Computed values

A substitutional As impurity at the Te site (site 1 of 4) in Al3InTe4 (P63mc) (1 out of 24) was studied in r²SCAN+D3(BJ), where its cell length a equals 4.129 Å, its c equals 34.51 Å, its mean dopant–neighbour distance over the 3 closest atoms equals 2.437 Å and its lattice volume change on a per-atom basis equals -1.470 %.
A substitutional Sb impurity at the W site (site 2 of 2) in V2W2S5Se3 (P3m1) (1 out of 6) was studied in rVV10, where its cell length a equals 3.328 Å, its c equals 24.90 Å, its mean dopant–neighbour distance over the 6 closest atoms equals 2.714 Å and its lattice volume change on a per-atom basis equals 2.947 %.
Within r²SCAN+D3(BJ), Cu2LaSb2S2O4 (I4/mmm) is found to have a cell length a of 3.812 Å and a c of 23.75 Å.
ZnHgMgS3 (Imm2) was studied in HSE06 hybrid DFT, where its cell length a equals 4.000 Å, its b equals 4.006 Å, its c equals 17.04 Å, its crystallographic density Dx equals 4.701 g/cm^3, its mean NN distance equals 2.424 Å and its minimum interatomic distance equals 2.373 Å.
In experiments on CrHgF6 (R-3), a = 5.128, c = 14.265 Å (diffraction). CrHgF6 (R-3) was studied in r2SCAN meta-GGA, where its cell length a equals 5.126 Å and its c equals 14.26 Å.
Within r2SCAN meta-GGA, Ti3TaC4 (Cmmm) is found to have a cell length a of 6.173 Å, a b of 8.720 Å and a c of 3.090 Å.
Within r2SCAN meta-GGA, a substitutional Ti impurity at the Sc site in Fe2ScCP (Cmcm) (1 out of 6) is found to have a cell length a of 3.465 Å, a b of 10.20 Å, a c of 6.451 Å, a mean dopant–neighbour distance over the 4 closest atoms of 2.341 Å and a lattice volume change on a per-atom basis of -0.870 %.
Within r2SCAN meta-GGA, PtPdAgGa (P4mm) is found to have a cell length a of 2.914 Å and a c of 7.202 Å.
Hf substituting for Ti (site 2 of 2) in Th2S3-type Ti2O3 (Pnma) (6.25% Hf) was studied in HSE06 hybrid DFT, where its cell length a equals 7.816 Å, its b equals 2.841 Å, its c equals 8.129 Å, its mean dopant–neighbour distance over the 7 closest atoms equals 2.127 Å and its lattice volume change on a per-atom basis equals 1.539 %.
A substitutional In impurity at the Sb site in Sc6Sb2P (P-62m) (In doping level: 25%) was studied in r2SCAN meta-GGA, where its cell length a equals 7.651 Å, its c equals 3.844 Å, its mean dopant–neighbour distance over the 9 closest atoms equals 3.040 Å and its lattice volume change on a per-atom basis equals 0.442 %.
Within HSE06+D3, Sn2CaO3 (Pnma) is found to have a cell length a of 5.735 Å, a b of 14.05 Å, a c of 5.426 Å, a crystallographic density Dx of 4.945 g/cm^3, a mean NN distance of 2.112 Å and an average spacing between adjacent layers of 7.026 Å.
A substitutional S impurity at the O site in YFrO2 (P63/mmc) (1 out of 16) was studied in r2SCAN meta-GGA, where its cell length a equals 3.588 Å, its c equals 14.64 Å, its mean dopant–neighbour distance over the 3 closest atoms equals 2.791 Å and its lattice volume change on a per-atom basis equals 5.994 %.
Within r²SCAN+rVV10, Bi substituting for As in GeAs2Te4 (R-3m) (25% Bi) is found to have a cell length a of 4.146 Å, a c of 40.65 Å, a mean dopant–neighbour distance over the 6 closest atoms of 3.126 Å and a lattice volume change on a per-atom basis of 3.915 %.
A substitutional Se impurity at the P site in W3P (I-42m) (Se doping level: 25%) was studied in r2SCAN meta-GGA, where its cell length a equals 9.871 Å, its c equals 4.857 Å, its mean dopant–neighbour distance over the 8 closest atoms equals 2.534 Å and its lattice volume change on a per-atom basis equals 1.699 %.
Within r2SCAN meta-GGA, Cd substituting for Ga (site 1 of 2) in ScIn2Ga2N5 (R3m) (1 in 6) is found to have a cell length a of 3.410 Å, a c of 41.55 Å, a mean dopant–neighbour distance over the 4 closest atoms of 2.261 Å and a lattice volume change on a per-atom basis of 2.073 %.
Within r2SCAN meta-GGA, a substitutional P impurity at the C site (site 1 of 3) in Si4C3Ge (Pmn21) (1 out of 12) is found to have a cell length a of 3.298 Å, a b of 5.780 Å, a c of 10.94 Å, a mean dopant–neighbour distance over the 4 closest atoms of 2.204 Å and a lattice volume change on a per-atom basis of 4.115 %.
Within r2SCAN meta-GGA, a substitutional Sb impurity at the Hg site in mercury telluride (F-43m) (Sb doping level: 6.25%) is found to have a cell length a of 6.623 Å, a mean dopant–neighbour distance over the 4 closest atoms of 2.999 Å and a lattice volume change on a per-atom basis of 2.055 %.
Experiment gives AlAuCa (Pnma) a = 7.282, b = 4.503, c = 7.789 Å (X-ray diffraction, on the paper's own axes). Within r2SCAN meta-GGA, AlAuCa (Pnma) is found to have a cell length a of 7.294 Å, a b of 4.502 Å and a c of 7.764 Å.
Measurements on HfSiS (P4/nmm) find a = 3.52, c = 8 Å (tetragonal PbFCl type). HfSiS (P4/nmm) was studied in r2SCAN meta-GGA, where its cell length a equals 3.518 Å and its c equals 8.026 Å.
A substitutional Be impurity at the Cu site in delafossite CuLaO2 (Be doping level: 6.25%) was studied in r2SCAN meta-GGA, where its cell length a equals 3.868 Å, its c equals 16.70 Å, its mean dopant–neighbour distance over the 2 closest atoms equals 1.455 Å and its lattice volume change on a per-atom basis equals -0.376 %.
Within r2SCAN meta-GGA, a substitutional La impurity at the Sr site in distrontium cuprate (Immm) (1 out of 10) is found to have a cell length a of 3.492 Å, a b of 3.944 Å, a c of 12.66 Å, a mean dopant–neighbour distance over the 7 closest atoms of 2.521 Å and a lattice volume change on a per-atom basis of 0.452 %.
Within r2SCAN meta-GGA, Zr2Ta2AlC3 (P3m1) is found to have a cell length a of 3.219 Å and a c of 24.78 Å.
Au2Ca2AsSb (P3m1) was studied in GGA-PBEsol, where its cell length a equals 4.519 Å, its c equals 7.721 Å, its crystallographic density Dx equals 8.156 g/cm^3, its mean NN distance equals 2.797 Å and its minimum interatomic distance equals 2.641 Å.
Within HSE06 hybrid DFT, Zn6PbBeS8 (Cm) is found to have a cell length a of 25.56 Å, a b of 3.811 Å and a c of 6.811 Å.
A substitutional Si impurity at the As site (site 1 of 4) in GaIn7As4Sb4 (Pm) (1 out of 8) was studied in r2SCAN meta-GGA, where its cell length a equals 7.732 Å, its b equals 4.378 Å, its c equals 14.79 Å, its mean dopant–neighbour distance over the 4 closest atoms equals 2.536 Å and its lattice volume change on a per-atom basis equals -0.585 %.
A substitutional Te impurity at the Br site in MgRbSbBr6 (P312) (Te doping level: 5.56%) was studied in r2SCAN meta-GGA, where its cell length a equals 7.178 Å, its c equals 7.719 Å, its mean dopant–neighbour distance over the 2 closest atoms equals 2.915 Å and its lattice volume change on a per-atom basis equals 1.518 %.
Within r2SCAN meta-GGA, Pt3Hf2Mg2 (R-3m) is found to have a cell length a of 4.597 Å and a c of 21.70 Å.
SnCdPb2Se4 (P2/m) was studied in r2SCAN meta-GGA, where its cell length a equals 7.348 Å, its b equals 4.247 Å and its c equals 7.392 Å.
Within GGA-PBEsol, Cd substituting for Cu (site 1 of 2) in AgCu2O4 (P-1) (25% Cd) is found to have a cell length a of 4.948 Å, a b of 3.409 Å, a c of 5.222 Å, a mean dopant–neighbour distance over the 4 closest atoms of 2.148 Å and a lattice volume change on a per-atom basis of -1.221 %.
Ga2CuLiSe4 (I-42m) was studied in HSE06 hybrid DFT, where its cell length a equals 5.544 Å and its c equals 11.72 Å.
When IrNb3 (Pm-3n) is measured, a = 5.131 Å (A15, 298 K). IrNb3 (Pm-3n) was studied in GGA-PBEsol, where its cell length a equals 5.112 Å.
Within r2SCAN meta-GGA, a substitutional Au impurity at the Ni site in SnNiSc (F-43m) (1 out of 8) is found to have a cell length a of 6.183 Å, a mean dopant–neighbour distance over the 8 closest atoms of 2.805 Å and a lattice volume change on a per-atom basis of 2.208 %.